First-principles data

formula  symmetry  case  experiment  theory  remark  intrinsic resistivity at 300 K [μΩ-cm]
BaLi  Pm-3m  -  -  DFT-PBEsol  -  41.1
Ti  P6/mmm  at 8 GPa  Ti (P63/mmc) at ambient pressure: resistivity = 39 μΩ cm (polycrystal, 273 K, handbook value)  DFT-r2SCAN  -  47.7
rock-salt indium monotelluride  -  -  -  DFT-r2SCAN  -  25.1
TiHfCN  P4/mmm  -  -  DFT-PBEsol  -  14.7
rock-salt ZrC  Fm-3m  +3% biaxial strain in the (001) plane, other dimensions held  unstrained ZrC (Fm-3m): resistivity = 70 μΩ cm (298 K)  DFT-r2SCAN  -  25.4
AlNTi₂ MAX phase  -  +1% biaxial strain in the (0001) plane  unstrained AlNTi2 (211 MAX phase, P63/mmc): resistivity = 34.3 μΩ cm (300 K, sample b, residual resistivity ratio 2.8)  DFT-PBEsol  doubtful  18.3
fluorite-type lanthanum dihydride  -  at 5 GPa  LaH2 (Fm-3m) at ambient pressure: resistivity = 30 μΩ cm (295 K)  DFT-PBEsol  -  14.8
Al₂NbTi  I4/mmm  -  -  DFT-PBEsol  -  24.8
MoNbTa  I4mm  -  -  DFT-PBEsol  -  9.1
β-LiAl  Fd-3m  +2% uniaxial strain along [110], other dimensions held  unstrained LiAl (NaTl type, Fd-3m): resistivity = 10 μΩ cm (approximate value)  DFT-r2SCAN  doubtful: the k-mesh, or the interpolation on it, may be too coarse  35.8
Hf2CSn  P63/mmc  on the lattice of Nb2CSn  -  DFT-PBEsol  -  11.3
Cu  Fm-3m  -2.25% biaxial strain in the (001) plane, other dimensions held  unstrained Cu (Fm-3m): resistivity = 1.72 μΩ cm (bulk)  DFT-r2SCAN  -  1.5
GaTi₂  P6₃/mmc  -1.5% biaxial strain in the (0001) plane  -  DFT-PBEsol  -  52.6
NaTl-type LiZn  Fd-3m  -  -  DFT-PBEsol  -  7.3
TaTiAl2  P4/mmm  1 + 1 superlattice  -  DFT-r2SCAN  -  14.4
Nb2TiC3  P-3m1  -  -  DFT-PBEsol  -  18.2
CsCl-type cobalt aluminide  -  -2% uniaxial strain along [001]  unstrained CoAl (Pm-3m): resistivity = 16.6 μΩ cm  DFT-PBEsol  -  3.9
alpha-diplatinum silicide  -  at 6 GPa  Pt2Si (I4/mmm): resistivity = 35.2 μΩ cm (film, 295 K, four-point probe)  DFT-PBEsol  -  3.9
rock-salt YS  Fm-3m  -0.8% biaxial strain in the (001) plane  -  DFT-r2SCAN  -  23.3
AuGeLu  P6₃mc  at 8 GPa  AuGeLu (P63mc) at ambient pressure: resistivity = 90 μΩ cm (polycrystal, 300 K)  DFT-PBEsol  doubtful  56.3
Cu₂PtRh  I4/mmm  on the lattice of Ru2RhPt  -  DFT-PBEsol  -  20.7
TaW  P4/nmm  -  -  DFT-PBEsol  -  5.1
Ni3Si  Pm-3m  -1.6% uniaxial strain along [111]  unstrained Ni3Si (Pm-3m): resistivity = 90 μΩ cm (295 K, upper end of the range 80–90 quoted in a review's table)  DFT-PBEsol  doubtful  35.8
AlCu  P3m1  -  AlCu (C2/m): resistivity = 11.4 μΩ cm  DFT-PBEsol  -  8.0